Simulation summary

1. Ba2InO3F (P4/nmm), +2% biaxial strain in the (001) plane: r²SCAN static k value 24.7
2. CuAu-type CuInSe₂: HSE06 theoretical band gap 0.69 eV; vs experiment: CuInSe2 (I-42d): band gap = 1.0 eV
3. Sr₂FeNbO₆ (Fm-3m, cubic): HSE06 (remark: not the ground state) theoretical band gap 2.67 eV; vs experiment: band gap = 2.06 eV (cubic double perovskite)
4. L12 TiAl₃ (Pm-3m, cubic), +4.5% shear strain between [110] and [001]: optB86b-vdW N(E) within ~0.2 eV of E_F 0.596 states/eV per atom, average Fermi velocity 4.986 10⁵ m/s, ΔE vs. the undeformed cell 7.846 meV per atom, τ 3.588 GPa
5. CdI2-type GeI₂: HISS theoretical minimum direct band gap 2.885 eV; vs experiment: band gap = 2.59 eV (optical measurement)
6. KSnSeS₂ (P1, triclinic): r²SCAN enthalpy of formation -0.80 eV per atom
7. Pt2AgGa (P4/mmm): r²SCAN lattice parameter along the a axis 2.892 Å, c-axis lattice parameter 7.358 Å, mass density 15.31 g cm⁻³, average distance from each atom to its closest neighbor 2.676 Å, mean nearest-neighbour (NN) distance of platinum for a coordination number of 13 2.834 Å
8. Rb2Sr2AsSb (P4mm): PET-MAD-S 1.6 (machine-learned potential) minimum optical phonon frequency ω_min at the Γ point (imaginary modes negative) 30.01 1/cm
9. RhPt2Zn (Cmmm), -1.5% biaxial strain in the (001) plane: PET-OMat-S (machine-learned potential) (remark: without LO-TO splitting) highest phonon wavenumber at q = 0 (without LO–TO splitting) 225 1/cm
10. anatase TiO₂ (I4₁/amd, tetragonal), +1.5% uniaxial strain along [110], other dimensions held: LDA theoretical band gap 1.96 eV; vs experiment: unstrained TiO2 (anatase, I41/amd): band gap = 3.2 eV
11. YAgSe₂ (P2/m, monoclinic): GGA-PBEsol atomic volume 25.1 Å³ per atom
12. Mg₃ZnO₄ (Cmmm, orthorhombic), +2% biaxial strain in the (001) plane: GGA-PBEsol atomic volume 9.7 Å³ per atom
13. SrHg₂Ge₂ (I4/mmm, tetragonal): HSE06 enthalpy of formation -0.21 eV per atom
14. CuVO3 (Cmcm): SOGGA enthalpy of formation -1.68 eV per atom
15. Li₂H₄O₂BrI (Pmm2, orthorhombic), -1% uniaxial strain along [001]: r²SCAN first-shell Li bond distance (max.) 2.046 Å, mean transverse normal strain 0.321 %
16. RbKBr₂F₂ (Cmcm, orthorhombic): optB88-vdW enthalpy of formation -2.24 eV per atom
17. FeGaSn (F-43m, cubic): HSE06 (remark: not the ground state; doubtful) theoretical band gap 0.00 eV
18. 2H-WTe2 (P63/mmc), +1.6% biaxial strain in the (0001) plane: r2SCAN+rVV10 out-of-plane strain normal to (0001) -0.792 %
19. FrBiN2 (Fd-3m), on the lattice of FrNbN2: GGA-PBEsol theoretical band gap 0.00 eV
20. Y₄LaAl₅ (P4/mmm, tetragonal): PET-OMat-S (machine-learned potential) (remark: without LO-TO splitting) highest phonon wavenumber at q = 0 (without LO–TO splitting) 227 1/cm
21. Li2HF (C2/m): GGA-PBEsol orientationally averaged electronic relative permittivity ε_r,∞ 2.790, polarization-averaged long-wavelength refractive index 1.670
22. LaCu₂Sn₃ (P6/mmm, hexagonal): r²SCAN minimum optical phonon frequency ω_min at the Γ point (imaginary modes negative) -25.17 1/cm
23. CsPbBr₃ (R-3c, rhombohedral), -1.5% biaxial strain in the (0001) plane: GGA-PBEsol ΔE vs. the undeformed cell 1.572 meV per atom, average in-plane normal stress (+ tensile, − compressive) -0.418 GPa
24. Ga₃AlN₄ (I-42m, tetragonal), +1.2% biaxial strain in the (001) plane: r²SCAN atomic volume 11.3 Å³ per atom
25. AlB2-type VB₂, +1.5% uniaxial strain along [0001]: GGA-PBEsol N(E) within ~0.2 eV of E_F 0.415 states/eV per atom, average Fermi velocity 4.839 10⁵ m/s, ΔE vs. the undeformed cell 2.336 meV per atom, axial stress under uniaxial loading (tensile positive) 6.824 GPa
26. BiTaO4 (Cm): TASK theoretical minimum direct band gap 4.520 eV; vs experiment: BiTaO4 (P-1): band gap = 3.06 eV (powder, UV-vis diffuse reflectance)
27. AuCNS (Pnnm): GGA-PBEsol (remark: doubtful) hole effective mass m_h* harmonically averaged over directions 0.709 m_0
28. TiVGe (P4/nmm, tetragonal): SevenNet-0 (machine-learned potential) C11 132.3 GPa, C12 136.8 GPa, C13 112.4 GPa, C33 218.2 GPa, C44 43.34 GPa
29. PdPt₂Sb₂ (R-3m, rhombohedral), +2% uniaxial strain along [1-100]: AM05 N(E) within ~0.2 eV of E_F 0.384 states/eV per atom, ΔE vs. the undeformed cell 0.721 meV per atom, axial stress under uniaxial loading (tensile positive) 0.718 GPa
30. In2S3 (Imm2), +2% uniaxial strain along [100], other dimensions held: GLLB-SC theoretical band gap 2.24 eV; vs experiment: unstrained In2S3 (I41/amd): band gap = 2.12 eV (powder, optical characterisation)
31. SrZnSi₂N₄ (I-4, tetragonal), on the lattice of CaZnSi2N4: r²SCAN average distance from each atom to its closest neighbor 1.861 Å, mean distance between the strontium site and the 4 closest atoms 2.380 Å
32. MgB2S4 (I4/m): AFQMC E_coh 4.443 eV per atom